compound & space group & system & theory & remark & computed band gap [eV] & experiment \\
\hline
α-NaFeO2-type SrHfN2 & - & - & r2SCANh & - & 1.20 & - \\
Sn7STe6 & R-3m & - & r2SCANh & - & 0.26 & - \\
Ba2In2O5 & C2/m & - & r2SCAN+D3(BJ) & - & 2.37 & Ba2In2O5 (Ima2): optical gap = 2.94 eV (at an unstated temperature, by diffuse reflectance spectroscopy, on a polycrystal) \\
BaCaIrAgN & Imma & - & HISS+SOC & - & 0.00 & - \\
Ir2MnGa & P4/mmm & - & HSE06 hybrid DFT & - & 0.00 & - \\
GaIn4As3Bi2 & R3m & - & HSEsol & - & 0.00 & - \\
SrPbTeO6 & P312 & [0001], [11-20] shear strain component = +3% & r2SCAN0 & - & 4.39 & - \\
Ba2GeO4 & I4/mmm & [001] axis strained uniaxially by +2% & HSE06 hybrid DFT & - & 4.13 & - \\
Rb4RuO4 & C2/m & - & SCAN+rVV10 & - & 0.67 & - \\
HfSnGe2O8 & I-4 & - & HSE12s & - & 4.65 & - \\
Ba2YAg5S6 & C2/m & - & r2SCAN0 & - & 2.99 & - \\
Ca4BiTe2Br & I4/mmm & - & r2SCAN+D4+SOC & - & 1.07 & - \\
eta-AuSn4 & Ccce & - & rMS-RPBEl & - & 0.00 & - \\
ordered PtSe0.75S1.25 & Pm & - & HSE06+D3(BJ) & - & 0.71 & - \\
Na2GaF5 & P4/mmm & - & HSE06 hybrid DFT & - & 7.37 & - \\
VF5 & P4/n & at 6 GPa & evGW@r2SCAN & - & 8.91 & - \\
LiAg2NbS4 & P-42m & - & LAK & - & 1.83 & - \\
Sr2CuInO3S & P4/nmm & ε_biax = +1.6% in the (001) plane & vdW-DF3-opt1 & - & 0.76 & unstrained Sr2CuInO3S (P4/nmm): band gap = 2.29 eV (powder, diffuse reflectance) \\
TiRu2Al & R-3m & on the lattice of MnRu2Al & GGA-PBEsol & - & 0.00 & - \\
RbKNa2Se2 & P4mm & - & ωB97X & - & 7.17 & - \\
YPd & Cmcm & [010] axis strained uniaxially by -1.2% & HSE03 & - & 0.00 & - \\
ZrTiRu & I4mm & - & r2SCAN meta-GGA & - & 0.00 & - \\
AgCuZnSnSe4 & I-4 & - & r2SCAN meta-GGA & doubtful: the gap is so narrow that the bands may be crossed or inverted & 0.11 & AgCuZnSnSe4 (alloy, I-4): band gap = 1.12 eV (film) \\
ZrHf2NbN4 & P4/mmm & - & HSE06 hybrid DFT & - & 0.00 & - \\
SrZn2AlSi & C2 & - & HSE06 hybrid DFT & - & 0.00 & - \\
Pt2NiPdSi2 & P-4m2 & - & HSE06 hybrid DFT & - & 0.00 & - \\
CaHN & Pnma & - & DD-r2SCANH & - & 4.28 & - \\
HfVTa4Nb4 & P-1 & - & HISS & - & 0.00 & - \\
Ni5Al3 & Cmmm & ε_biax = -1% in the (100) plane & DFT-LDA & - & 0.00 & - \\
BaPtSbGe2 & Fmm2 & - & r2SCAN meta-GGA & - & 0.00 & - \\
Na2SrGeCl6 & R3 & lattice fixed to that of Ag2SrGeCl6 & GW (G0W0@HSE06) & - & 6.50 & - \\
InBPSb & Pmm2 & - & HSE12s & - & 0.00 & - \\